Simulation summary

Al$_{2}$Ga$_{3}$Y in P$\bar{3}$m1, (10$\bar{1}$0)-oriented surface, 11.7 Å film / HSE06 hybrid DFT / theoretical bandgap energy 0.00 eV
ZrTaC2 in P4/nmm, (100) surface, 9.6 Å film / DFT (PBEsol) / theoretical bandgap energy 0.00 eV
RhSr$_{2}$BaO$_{5}$ in Immm, (010)-oriented surface, 5.9 Å film / PBEsol+DMFT / theoretical bandgap energy 0.00 eV
NaK$_{3}$H$_{4}$S$_{4}$ in P1 / DFT (PBEsol) / theoretical bandgap energy 3.01 eV
AuRhTa$_{12}$Sb$_{2}$ in Pmm2 / HSE06 hybrid DFT / theoretical bandgap energy 0.00 eV
Ni$_{6}$Pt$_{5}$V in Immm / HSE06 hybrid DFT / theoretical bandgap energy 0.00 eV
RuY$_{2}$Ca, film with its surfaces parallel to the (110) planes, about 10 Å thick (on the ordered crystal's own axes), with Mg for the outermost Ca / HSE06 hybrid DFT / theoretical bandgap energy 0.00 eV
UAsS in P4/nmm, (100) surface, 7.6 Å film / HISS / theoretical bandgap energy 0.00 eV; vs lab value: bulk UAsS (P4/nmm): band gap 0 eV (a metal, no gap)
Mn5CuGe2 in Amm2 / HSE06 hybrid DFT / theoretical bandgap energy 0.00 eV
CaSb$_{2}$F$_{12}$ in C2 / HSE06+D3(BJ) / theoretical bandgap energy 7.28 eV
AgZn4 in I4/m, (110) surface, 8.7 Å film / HSE06 hybrid DFT / theoretical bandgap energy 0.00 eV
AlGa$_{5}$Mg$_{6}$ in Immm, (001)-oriented surface, 12.8 Å film / DFT (PBEsol) / theoretical bandgap energy 0.00 eV
HgP2 in P43212, (100) surface, 7.9 Å film / HSEsol (remark: doubtful: the gap is so narrow that the bands may be crossed or inverted) / theoretical bandgap energy 0.14 eV
WTi2SiC4 in Pm / r2SCAN meta-GGA / theoretical bandgap energy 0.00 eV
Sc3Ta2NbC6 in C2/m, (010) surface, 9.5 Å film / HSE06 hybrid DFT / theoretical bandgap energy 0.00 eV
SrRh2O6 in P-31m, (11-20) surface, 7.8 Å film / HSE06 hybrid DFT (remark: doubtful: the cells may be in different spin or electronic states, so their differences needn't come from the stated change) / theoretical bandgap energy 0.54 eV